crystal, space group, system, functional, result, lab value
rhombohedral BaHfB2O6, R-3, -, HSE06, heat of formation -3.09 eV/atom, -
Heusler Ru2TaGa, Fm-3m, -, r2SCAN, heat of formation -0.66 eV/atom, -
orthorhombic W6VMnSe16, Amm2, -, HSE06, calculated E_gap 0.71 eV, -
triclinic Ba7Sr6HgO28, P-1, "gap: HSE06, wavelength: 589, thickness: 500", "r²SCAN with independent particles and HSE06's gap, where absorption reaches 1 per μm", photon energy at α = 1 × 10⁴ cm⁻¹ 3.33 eV, -
hexagonal Hf3Si21N32, P-6, -, "the study of doping limits (r²SCAN, against HSE06's band edges)", p-type Fermi-level pinning energy above the valence-band maximum 0.81 eV; n-type Fermi-level pinning position below the conduction band edge -0.46 eV, -
orthorhombic FeTaGe, Pnma, -, r2SCAN, mass per unit volume 11.79 g/cm^3; energy above the lowest-energy combination of other phases -18 meV/atom; energy of cohesion 5.78 eV/atom; total DOS at the Fermi energy 0.44 per eV per atom, -
tetragonal Sn5HgRh2Rb(001) surface, I4/mcm, -, r2SCAN, workfunction 2.85 eV, -
T2-Al2MgC2, -, -, r²SCAN+rVV10, cell volume per atom 11.3 Å³ per atom, "volume 11.49 Å³/atom (298 K, diffraction)"
Tl4ZrTe4, R-3, (02-21) surface, r²SCAN+rVV10, γ_surf 0.31 J m⁻², -
orthorhombic IrTi6Hf16AsO48, Cmmm, -, r2SCAN, magnetic moment 0.00 μB per atom, -
trigonal Ir2Ba3O9, P-3m1, -, r2SCAN, magnetic moment 0.00 μB per atom, -
Sr7Sn10As12, P-1, -, r²SCAN+rVV10, calculated E_gap 0.12 eV, -
rhombohedral W2Ba3O9, R-3c, -, HSE06, calculated E_gap 5.13 eV, -
monoclinic Al6AsP5, Cm, -, r²SCAN+rVV10, mass per unit volume 2.60 g/cm^3; energy above the lowest-energy combination of other phases 2 meV/atom; energy of cohesion 4.31 eV/atom, -
tetragonal Zn3Sr3CsSi20, P4_2/mmc, -, r2SCAN, cell volume per atom 20.7 Å³ per atom, -
tetragonal Hf2Sc2SrSb2S, I4/mmm, -, r2SCAN, B_0 78 GPa, -